Simulation summary

r2SCAN meta-GGA gives CeCuZn7Co15S32 (No. 8) (spin-paired calculation) a volume per atom of 16.1 Å³ per atom.
r2SCAN meta-GGA predicts that Co5NbTe4 (No. 8) has a volume per atom of 18.9 Å³ per atom.
r2SCAN meta-GGA gives Ba35GdGe16O4 (P4/m) a volume per atom of 35.9 Å³ per atom.
r2SCAN meta-GGA gives NaTl3Ag2Mg2Hg2S10 (C222) a volume per atom of 25.5 Å³ per atom.
r²SCAN+rVV10 gives Y7Bi3Te6 (No. 162) a volume per atom of 33.4 Å³ per atom.
r²SCAN+rVV10 gives CsZr12Si12Sb8Te4 (No. 69) a volume per atom of 24.0 Å³ per atom.
r2SCAN meta-GGA gives ScH2I (P21/m) a volume per atom of 19.7 Å³ per atom.
r2SCAN meta-GGA predicts that NaAg16Hg6TcSi8O32 (No. 5) has a volume per atom of 14.2 Å³ per atom.
HSEsol gives Ag8Mg3PdSi4Se16 (No. 115) a volume per atom of 24.3 Å³ per atom.
r²SCAN+U predicts that Li3Mn2Al3O8 (R-3m) has a volume per atom of 9.1 Å³ per atom.
r2SCAN meta-GGA gives Ag5Ga (P-62m) a volume per atom of 17.0 Å³ per atom.
r²SCANh predicts that RbLaTa2O7 (No. 123) has a volume per atom of 15.3 Å³ per atom.
r2SCAN meta-GGA gives Y-247 (Ba4Y2Cu7O14) a volume per atom of 14.0 Å³ per atom.
r²SCAN+rVV10 gives Cu3FeS4 (No. 121) a volume per atom of 17.4 Å³ per atom.
HSE06 hybrid DFT predicts that CaCu2O4 (No. 57) has a volume per atom of 11.5 Å³ per atom.
r2SCAN meta-GGA predicts that VWC2 (P63/mmc) has a volume per atom of 9.7 Å³ per atom.
r²SCANh gives Hf11MoN16 (No. 81) a volume per atom of 10.6 Å³ per atom.
As measured, GaAs (F-43m) has a volume of 22.59 Å³/atom (diffraction). vdW-DF3-opt2 predicts that GaAs (Pnma) has a volume per atom of 27.3 Å³ per atom.
r2SCAN meta-GGA gives RhCd (No. 221) a volume per atom of 16.3 Å³ per atom.
Experiment gives InBO3 (R-3c) a volume of 10.36 Å³/atom (296 K, diffraction). HSE06 hybrid DFT gives InBO3 (P6322) a volume per atom of 10.6 Å³ per atom.
In the lab, AlBO3 (R-3c) shows a volume of 7.91 Å³/atom (diffraction). HSE06 hybrid DFT gives calcite-type AlBO3 (R-3c) a volume per atom of 7.9 Å³ per atom.
r2SCAN meta-GGA gives ScHf2Ge3 (No. 62) a volume per atom of 18.4 Å³ per atom.
r2SCAN meta-GGA predicts that NaAgAl2F8 (No. 11) has a volume per atom of 12.0 Å³ per atom.
r2SCAN meta-GGA predicts that FeSn22SbO48 (No. 35) has a volume per atom of 12.0 Å³ per atom.